Crystal; Space group; System; Functional; Result; lab value
hexagonal ScRuSi; -; -; DFT-r2SCAN; "lattice constant a 6.895 Å; lattice constant c 3.354 Å; density 6.281 g/cm³; mean distance to the nearest neighbour 2.553 Å"; a = 6.851, c = 3.423 Å
calcium carbodiimide; R-3m, rhombohedral; -; DFT-r2SCAN; "lattice constant a 3.688 Å; lattice constant c 14.83 Å; density 2.284 g/cm³; mean distance to the nearest neighbour 1.539 Å; mean distance from Ca to its 6 nearest neighbours 2.465 Å"; a = 3.68, c = 14.88 Å (F5_1 type), density = 2.29 g/cm³ (trigonal, 293 K)
Ti2NbSi2; P4/mbm, tetragonal; -3% uniaxial strain along [110]; DFT-r2SCAN; "lattice constant a 6.623 Å; lattice constant c 3.459 Å; density 5.363 g/cm³; mean distance to the nearest neighbour 2.483 Å; shortest distance from Nb to its first shell of neighbours 2.589 Å; longest distance from Nb to its first shell of neighbours 2.640 Å"; -
In5As2Sb3; R3m, rhombohedral; +1.5% biaxial strain in the (11-20) plane; DFT-r2SCAN; "lattice constant a 4.554 Å; lattice constant c 56.07 Å; density 5.457 g/cm³; mean distance to the nearest neighbour 2.747 Å; shortest distance from In to its first shell of neighbours 2.668 Å; longest distance from In to its first shell of neighbours 2.873 Å"; -
LiGeP; R3m, rhombohedral; -; DFT-r2SCAN; "lattice constant a 3.579 Å; lattice constant c 15.33 Å; density 3.238 g/cm³; mean distance to the nearest neighbour 2.501 Å; mean distance from P to its 6 nearest neighbours 2.555 Å"; -
YNi2Si2; I4/mmm; -; DFT-r2SCAN; "lattice constant a 3.948 Å; lattice constant c 9.489 Å; density 5.892 g/cm³; mean distance to the nearest neighbour 2.439 Å; shortest distance from Ni to its first shell of neighbours 2.287 Å; longest distance from Ni to its first shell of neighbours 2.287 Å"; a = 3.955, c = 9.568 Å (powder, X-ray diffraction)
magnesium telluride; R-3m, rhombohedral; +0.5% biaxial strain in the (0001) plane; r2SCAN+D3(BJ); "lattice constant a 4.641 Å; lattice constant c 21.26 Å; density 3.818 g/cm³; mean distance to the nearest neighbour 2.788 Å; shortest distance from Mg to its first shell of neighbours 2.788 Å; longest distance from Mg to its first shell of neighbours 2.880 Å"; unstrained MgTe (wurtzite, P63mc): density = 3.85 g/cm³
Sc4PdNi2Cu; R-3m, rhombohedral; -; DFT-r2SCAN; "lattice constant a 4.535 Å; lattice constant c 22.24 Å; density 5.875 g/cm³; mean distance to the nearest neighbour 2.761 Å; shortest distance from Cu to its first shell of neighbours 2.748 Å; longest distance from Cu to its first shell of neighbours 2.768 Å"; -
Ta2NbN3; Amm2; -; DFT-r2SCAN; "lattice constant a 2.882 Å; lattice constant b 2.942 Å; lattice constant c 15.29 Å; density 12.73 g/cm³; mean distance to the nearest neighbour 2.219 Å; mean distance from N to its 6 nearest neighbours 2.228 Å"; -
GaCuO2; C2/m; -; DFT-r2SCAN; "lattice constant a 5.150 Å; lattice constant b 2.974 Å; lattice constant c 5.983 Å; density 6.254 g/cm³; mean distance to the nearest neighbour 1.890 Å; mean distance from Ga to its 6 nearest neighbours 1.992 Å"; GaCuO2 (R-3m): density = 6.034 g/cm³ (X-ray)
Ba2LuBiO6; Fm-3m, cubic; -; DFT-r2SCAN; "lattice constant a 8.532 Å; density 8.069 g/cm³; mean distance to the nearest neighbour 2.286 Å; mean distance from Ba to its 12 nearest neighbours 3.017 Å"; -
ScAl2N3; P3m1, trigonal; -; DFT-r2SCAN; "lattice constant a 3.195 Å; lattice constant c 7.968 Å; density 3.323 g/cm³; mean distance to the nearest neighbour 1.922 Å; shortest distance from N to its first shell of neighbours 1.886 Å; longest distance from N to its first shell of neighbours 2.147 Å"; -
Hg3ZnS4; Amm2, orthorhombic; at 2 GPa; DFT-r2SCAN; "lattice constant a 4.028 Å; lattice constant b 8.126 Å; lattice constant c 11.51 Å; density 7.011 g/cm³; mean distance to the nearest neighbour 2.429 Å; mean distance from the S site to its 4 nearest neighbours 2.486 Å"; -
Cd2Ge2AsP3; C2, monoclinic; -; DFT-HSE06; "lattice constant a 12.37 Å; lattice constant b 5.797 Å; lattice constant c 5.837 Å; density 4.821 g/cm³; mean distance to the nearest neighbour 2.406 Å; β of the conventional cell 117.7 °"; -
CsI2; C2/m, monoclinic; +1% biaxial strain in the (100) plane; DFT-r2SCAN; "lattice constant a 7.382 Å; lattice constant b 7.448 Å; lattice constant c 12.96 Å; density 3.786 g/cm³; mean distance to the nearest neighbour 3.343 Å; shortest distance from Cs to its first shell of neighbours 3.848 Å"; -
La2Co4Sb3As; Amm2; -; DFT-r2SCAN; "lattice constant a 6.100 Å; lattice constant b 6.094 Å; lattice constant c 10.58 Å; density 8.054 g/cm³; mean distance to the nearest neighbour 2.574 Å"; -
germanium(II) selenide; P-1, triclinic; -; rVV10; "lattice constant a 4.318 Å; lattice constant b 5.178 Å; lattice constant c 6.225 Å; density 4.411 g/cm³; mean distance to the nearest neighbour 2.441 Å; mean distance from Ge to its 4 nearest neighbours 2.517 Å"; GeSe (orthorhombic, Pnma): density = 5.529 g/cm³
3R-MoTe2; R3m; -; r2SCAN+rVV10; "lattice constant a 3.551 Å; lattice constant c 21.37 Å; density 7.498 g/cm³; mean distance to the nearest neighbour 2.724 Å; shortest distance from Te to its first shell of neighbours 2.724 Å; longest distance from Te to its first shell of neighbours 2.725 Å"; MoTe2 (hexagonal, P63/mmc): density = 7.78 g/cm³ (powder, theoretical density from lattice constants)
Au2Ga2SeS3; Cm, monoclinic; -; DFT-HSE06; "lattice constant a 7.712 Å; lattice constant b 7.726 Å; lattice constant c 7.710 Å; density 5.861 g/cm³; mean distance to the nearest neighbour 2.321 Å; β of the conventional cell 119.1 °"; -
InAl4PAs4; R3m, rhombohedral; -1.5% uniaxial strain along [0001]; DFT-r2SCAN; "lattice constant a 4.056 Å; lattice constant c 48.90 Å; density 3.957 g/cm³; mean distance to the nearest neighbour 2.434 Å; shortest distance from P to its first shell of neighbours 2.360 Å; longest distance from P to its first shell of neighbours 2.441 Å"; -
Ba2LaTaO6; R-3, rhombohedral; -; DFT-r2SCAN; "lattice constant a 6.156 Å; lattice constant c 14.80 Å; density 7.079 g/cm³; mean distance to the nearest neighbour 2.184 Å; shortest distance from O to its first shell of neighbours 2.002 Å; longest distance from O to its first shell of neighbours 2.002 Å"; -
SnAs3; Pmm2; -; DFT-PBEsol; "lattice constant a 3.920 Å; lattice constant b 5.531 Å; lattice constant c 4.072 Å; density 6.460 g/cm³; mean distance to the nearest neighbour 2.638 Å"; -
Ag5BrI4; I4/mmm; +1% biaxial strain in the (110) plane; DFT-r2SCAN; "lattice constant a 4.301 Å; lattice constant c 30.47 Å; density 6.641 g/cm³; mean distance to the nearest neighbour 2.957 Å; shortest distance from Br to its first shell of neighbours 2.903 Å; longest distance from Br to its first shell of neighbours 3.071 Å"; -
CsCl2; C2/m, monoclinic; -; DFT-PBEsol; "lattice constant a 20.91 Å; lattice constant b 4.707 Å; lattice constant c 4.707 Å; density 2.997 g/cm³; mean distance to the nearest neighbour 2.754 Å; β of the conventional cell 102.8 °"; -
Ca4LaB3O10; Cm, monoclinic; at 2.5 GPa; DFT-r2SCAN; "lattice constant a 8.088 Å; lattice constant b 15.92 Å; lattice constant c 3.601 Å; density 3.593 g/cm³; mean distance to the nearest neighbour 1.681 Å; shortest distance from Ca to its first shell of neighbours 2.273 Å"; Ca4LaB3O10 (Cm): a = 8.168, b = 16.081, c = 3.63 Å (X-ray diffraction, on the paper's own axes)
AgTlI4; I-4, tetragonal; at 3 GPa; DFT-r2SCAN; "lattice constant a 6.052 Å; lattice constant c 11.74 Å; density 6.333 g/cm³; mean distance to the nearest neighbour 2.773 Å; mean distance from the Tl site to its 4 nearest neighbours 2.797 Å"; -
TaVIr2O8; Immm, orthorhombic; +1% biaxial strain in the (001) plane; DFT-r2SCAN; "lattice constant a 6.247 Å; lattice constant b 6.510 Å; lattice constant c 6.476 Å; density 9.386 g/cm³; mean distance to the nearest neighbour 1.983 Å; shortest distance from Ir to its first shell of neighbours 1.993 Å"; -
orthorhombic NiGe; Pnma; -; DFT-r2SCAN; "lattice constant a 5.282 Å; lattice constant b 3.466 Å; lattice constant c 5.809 Å; density 8.201 g/cm³; mean distance to the nearest neighbour 2.324 Å; shortest distance from Ge to its first shell of neighbours 2.324 Å"; a = 5.4, b = 3.45, c = 5.85 Å (powder, X-ray diffraction, on the paper's own axes)
AlB2-type calcium disilicide; -; at 5 GPa; DFT-r2SCAN; "lattice constant a 3.979 Å; lattice constant c 4.151 Å; density 2.808 g/cm³; mean distance to the nearest neighbour 2.564 Å; shortest distance from Si to its first shell of neighbours 2.297 Å; longest distance from Si to its first shell of neighbours 2.297 Å"; CaSi2 (R-3m) at ambient pressure: density = 2.5 g/cm³ (298 K)
Ga5Al3TeSe7; P3m1; -1.5% biaxial strain in the (0001) plane; r2SCAN+D3(BJ); "lattice constant a 3.735 Å; lattice constant c 32.90 Å; density 4.638 g/cm³; mean distance to the nearest neighbour 2.450 Å; shortest distance from Se to its first shell of neighbours 2.438 Å; longest distance from Se to its first shell of neighbours 2.450 Å"; -
InGa2BAs4; R3m, rhombohedral; -1.6% biaxial strain in the (0001) plane; DFT-r2SCAN; "lattice constant a 3.877 Å; lattice constant c 39.35 Å; density 5.492 g/cm³; mean distance to the nearest neighbour 2.324 Å; shortest distance from In to its first shell of neighbours 2.526 Å; longest distance from In to its first shell of neighbours 2.606 Å"; -
Ga2AlP3; I-4m2; -; DFT-r2SCAN; "lattice constant a 3.861 Å; lattice constant c 16.36 Å; density 3.533 g/cm³; mean distance to the nearest neighbour 2.362 Å; shortest distance from P to its first shell of neighbours 2.361 Å; longest distance from P to its first shell of neighbours 2.365 Å"; -